crystal, space group, system, method, remark, result, expt.
AlGa₂AsSb₂, "P3m1, #156", "neutral Al antisite on the As site, 24-atom supercell, elemental reference states", revPBE, doubtful: it includes the strain energy of another functional's geometry, defect formation energy 2.10 eV, -
Sn₂CdZn₃O₈, "Pm, #6", -, DFT-PBEsol, -, lattice parameter a 5.323 angstrom; b-axis length 3.280 angstrom; c 9.623 angstrom, -
V₂AlAuO₇, "C2, #5", "W substitutional on vanadium, substitution level 1/6", DFT-PBE, doubtful: it includes the strain energy of another functional's geometry, energy of substitution 1.67 eV, -
Pt₂Si₃, "P6₃/mmc, #194", "neutral vacancy on the Si sublattice (4-fold site), Si-rich limit, 30-atom supercell", MACE-MPA-0 (machine-learned potential), -, defect formation energy 0.62 eV, -
CsLuS2, R-3m, "(11-20) surface, 8.1 Å film", DFT-r2SCAN, -, surface energy γ 0.53 J m⁻², -
L10 TiGa, P4/mmm, "neutral Ti-on-Ga antisite, 32-atom cell", DFT-PBEsol, -, mean outward relaxation of the nearest neighbours around the defect -0.002 angstrom; displacement d_max of the most displaced host atom 0.028 angstrom, -
HfGeTi₂O₈, "P3, #143", "N substitutional on O (next to 1 Hf and 1 Ti), 12.5% N doping", DFT-HSE06, "doubtful: the run may have ended in a false, metastable or unconverged electronic or spin state", calculated largest gap near E_F 2.767 eV; calculated HOMO-LUMO gap 0.584 eV, -
hcp Pt, P63/mmc, -, DFT-r2SCAN, doubtful, DOS within ~0.4 eV of E_F 1.484 states/eV per atom, -
NiPdCo₂, "Pmmm, #47", -, SevenNet-0 (machine-learned potential), without LO-TO splitting, top zone-centre optical mode 258 1/cm, -
lautite (CuAsS), "Pnma, #62", -, DFT-PBEsol, -, lattice parameter a 11.26 angstrom; b-axis length 3.754 angstrom; c 5.358 angstrom; theoretical density 5.002 g/cm3; mean NN distance 2.262 angstrom; minimum atomic pair distance r_min 2.249 angstrom, "a = 11.356, b = 3.754, c = 5.453 Å (diffraction, on the paper's own axes); CuAsS (lautite, Pna21): density = 4.818 g/cm³ (calculated from X-ray cell)"
Li₄Na₃RbO₄, "Pm, #6", -, SevenNet-0 (machine-learned potential), doubtful: the cell and its end members may not have kept one structure, mixing enthalpy with respect to Pnma RbLiO and Pnma NaLiO 34.09 meV/atom, -
MoTiHf₂C₄, "C2/m, #12", "(010) surface plane, 4.7 Å thick film", DFT-PBEsol, -, DOS within ~0.2 eV of E_F 0.529 states/eV per atom, -
SnGeSi₂O₈, "Imm2, #44", -, SevenNet-l3i5 (machine-learned potential), -, volume 9.5 A^3/atom, -
MgTe, F-43m, "Se substituting for Te, 1 in 16", DFT-PBE, -, calculated largest gap near E_F 2.261 eV; calculated HOMO-LUMO gap 2.261 eV, undoped MgTe (F-43m): band gap = 3.5 eV (quoted in the Experimental column of Table 1)
Ag₅Cl₃Br₂, "Immm, #71", "(100) surface plane, 7.8 Å thick film", DFT-PBEsol, -, surface energy γ 0.35 J m⁻², -
CdAg, -, "film with its surfaces parallel to the (112̄0) planes, around 8 Å in thickness", DFT-PBE, -, workfunction 4.10 eV, -